GGA-PBEsol gives PbSrTi2O6 (space group P4mm) (+1.5% uniaxial strain along [110]) a mean atomic volume of 12.1 Å^3/atom. PET-MAD-S 1.6 (machine-learned potential) gives orthorhombic WTa₃O₈ (space group Pmmm, orthorhombic) (uniaxial strain ε = -0.8% along [100]) a mean atomic volume of 11.5 Å^3/atom. GGA-PBE predicts that Ag2Nb2O3Se3 (space group R3) (at 4 GPa) has a mean atomic volume of 17.3 Å^3/atom. GGA-PBEsol predicts that hexagonal CuZn₄As₃ (space group P6̄m2, hexagonal) has a mean atomic volume of 17.6 Å^3/atom. When PbS (Fm-3m) is measured, the volume is 25.98 Å³/atom (200 K, diffraction). r²SCAN gives B1 PbS a mean atomic volume of 26.4 Å^3/atom. LDA gives GaInNSb (space group R3m) a mean atomic volume of 19.3 Å^3/atom. As measured, Cs4CdNi3F12 (R-3m) has a volume of 16.70 Å³/atom (diffraction). PET-OMat-S (machine-learned potential) predicts that rhombohedral Cs₄CdNi₃F₁₂ (space group R3̄m, rhombohedral) has a mean atomic volume of 17.5 Å^3/atom. When unstrained Fe2AlB2 (Cmmm) is measured, the volume is 9.28 Å³/atom (diffraction). MACE-MPA-0 (machine-learned potential) predicts that Fe₂AlB₂ MAB phase (biaxially strained by +0.8% in the (001) plane) has a mean atomic volume of 8.7 Å^3/atom. PW91 predicts that tetragonal AlVO₄ (space group I4̄m2, tetragonal) (biaxially strained by +0.5% in the (100) plane) has a mean atomic volume of 10.5 Å^3/atom. MACE-MPA-0+D3(BJ) (machine-learned potential) gives monoclinic CdSnGe₂O₇ (space group C2, monoclinic) (biaxially strained by -1.6% in the (001) plane) a mean atomic volume of 12.9 Å^3/atom. GGA-PBE predicts that monoclinic Ba₂Ge₂Se₃Te₃ (space group Cm, monoclinic) has a mean atomic volume of 34.6 Å^3/atom. vdW-DF-C09 predicts that ZrTiSi2 (space group Pmn21) has a mean atomic volume of 16.1 Å^3/atom. Measurements on CdTe (F-43m) find a volume of 34.01 Å³/atom (diffraction). GGA-PBEsol gives wurtzite CdTe a mean atomic volume of 33.9 Å^3/atom. GGA-PBEsol gives In2SbBi (space group R3m) a mean atomic volume of 36.3 Å^3/atom. PBE+U gives monoclinic NaCoW₂O₈ (space group P2/c, monoclinic) a mean atomic volume of 12.2 Å^3/atom. GGA-PBEsol gives rhombohedral W₃Mo₄ (space group R3m, rhombohedral) (uniaxial strain ε = +0.75% along [0001]) a mean atomic volume of 15.5 Å^3/atom.